DFT results

C5H12O4 (I-4) by r2SCAN+rVV10 => E_form -0.51 eV atom⁻¹; vs experiment: formation enthalpy -920.5 kJ/mol (combustion calorimetry)
C14H12N4PbS2 (Pc) by r2SCAN+rVV10 => E_form -0.01 eV atom⁻¹
CePtZn (Pnma) by DFT-r2SCAN => E_form -0.94 eV atom⁻¹
Ru3Ta2Ca (P4/mmm, No. 123) by DFT-r2SCAN => E_form -0.34 eV atom⁻¹
Ru3CrSc2 (P63/mmc, No. 194) by DFT-r2SCAN => E_form -0.34 eV atom⁻¹
K2LiAsBr6 (R-3) by r2SCAN+rVV10 => E_form -1.31 eV atom⁻¹
Zn2NiSc8 (C2/m, No. 12) by DFT-r2SCAN => E_form -0.21 eV atom⁻¹
Sr3Ba2Ge4 (P21/c, No. 14) by DFT-r2SCAN => E_form -0.68 eV atom⁻¹
ThNaRbSe3 (P21/m, No. 11) by r2SCAN+rVV10 => E_form -1.74 eV atom⁻¹
Pu3MnNa4S8 (R-3m, No. 166) by DFT-r2SCAN => E_form -1.74 eV atom⁻¹
MnAg2F8 (P-3m1, No. 164) by r2SCAN+U => E_form -1.80 eV atom⁻¹
CoHf4N2 (Cmcm, No. 63) by DFT-r2SCAN => E_form -1.27 eV atom⁻¹
CdHgAgCl5 (C2/c, No. 15) by r2SCAN+rVV10 => E_form -0.94 eV atom⁻¹
GaPd6Sr2Ge (C2/m, No. 12) by DFT-r2SCAN => E_form -0.64 eV atom⁻¹
Sn3Pt12V (P4/mmm, No. 123) by DFT-r2SCAN => E_form -0.42 eV atom⁻¹
TbKCs2Cl6 (Fm-3m, No. 225) by r2SCAN+rVV10 => E_form -2.54 eV atom⁻¹
Rb2MgHg3F12 (R-3m) by DFT-r2SCAN => E_form -2.11 eV atom⁻¹
InIr5Ti4 (P4/mmm, No. 123) by DFT-r2SCAN => E_form -0.76 eV atom⁻¹
Cu6Gd (Pnma, No. 62) by DFT-r2SCAN => E_form -0.13 eV atom⁻¹
SnGaPd (F-43m, No. 216) by DFT-r2SCAN => E_form -0.39 eV atom⁻¹
ZnPdIrTi (I-4m2, No. 119) by DFT-r2SCAN => E_form -0.71 eV atom⁻¹
IrCs2I2Cl4 (I4/mmm, No. 139) by r2SCAN+rVV10 => E_form -1.32 eV atom⁻¹
Zn3Rh4Ni (Pmmm, No. 47) by DFT-r2SCAN => E_form -0.30 eV atom⁻¹
Cs3NaMg2Pb2 (Pm) by DFT-r2SCAN => E_form -0.20 eV atom⁻¹